First-principles data

GW (G0W0 from PBE) predicts that As2 B1 Ga1 (space group P-4m2) has a theoretical smallest direct gap of 1.201 eV.

As measured, NaCl (Fm-3m) at ambient pressure has a band gap of 8.9 eV. HSE06@PBE gives rock-salt NaCl (space group Fm-3m) (at 4 GPa) a theoretical smallest direct gap of 7.027 eV.

As measured, SiC (3C, F-43m) at ambient pressure has a smallest direct gap of 5.8 eV (X5v-X1c critical point transition, assigned with band calculation, reflectivity). GW (G0W0 from PBE) gives 3C-SiC (space group F-43m) (under an applied pressure of 9 GPa) a theoretical smallest direct gap of 5.687 eV.

PBE0 gives C1 Na1 O1 P1 (space group R3m) a theoretical smallest direct gap of 4.834 eV.

PBE0@PBE gives Ga1 Ge1 H1 Sr1 (space group P3m1) a theoretical smallest direct gap of 1.830 eV.

HSEsol predicts that Ge3 Si1 (space group P-4m2) has a theoretical smallest direct gap of 1.161 eV.

When BaSe (Fm-3m) is measured, the smallest direct gap is 3.66 eV (NaCl structure, 2 K, at X). B3PW91 gives B1 BaSe a theoretical smallest direct gap of 3.605 eV.

In experiments on Te1 Zn1 (cubic, F-43m) at ambient pressure, the band gap is 2.26 eV (300 K). HSE06@PBE predicts that Te1 Zn1 (under an applied pressure of 1.5 GPa) has a theoretical smallest direct gap of 2.358 eV.

GFN1-xTB (tight binding) predicts that Al1 B3 N4 (space group P-4m2) has a theoretical smallest direct gap of 2.228 eV.

When Mg1 O2 Zn1 (alloy, P63mc) is measured, the band gap is 4.5 eV (film). MS2 predicts that Mg1 O2 Zn1 (space group P4/mmm) has a theoretical smallest direct gap of 3.094 eV.

As measured, unstrained Mg1 N2 Sn1 (alloy, Fm-3m) has a band gap of 2.3 eV. HSE06@PBE gives Mg1 N2 Sn1 (space group R-3m) (in the unit cell of MgGeN2) a theoretical smallest direct gap of 5.051 eV.

In experiments on MgTe (P63mc), the band gap is 3.49 eV (β, wurtzite, direct). GGA-PBEsol gives wurtzite MgTe a theoretical smallest direct gap of 2.391 eV.

GW (G0W0 from PBE) gives B2 N1 P1 (space group P3m1) a theoretical smallest direct gap of 1.958 eV.

HSEsol gives Al1 Ga1 N2 (space group P3m1) (in the unit cell of InAlN2) a theoretical smallest direct gap of 2.744 eV.

GW (G0W0 from LDA) gives perovskite KZnF3 (space group Pm-3m) a theoretical smallest direct gap of 9.323 eV.

Experiment gives As1 Ga1 (cubic, F-43m) at ambient pressure a band gap of 1.4 eV (298 K). GW (G0W0 from PBEsol) gives As1 Ga1 (under an applied pressure of 6 GPa) a theoretical smallest direct gap of 1.977 eV.